First-principles data

Calculations on hcp Co (P63/mmc) with LDA yield a volume per atom of 10.0 Å3/atom. Experimentally, it has a volume of 11.08 Å³/atom (diffraction).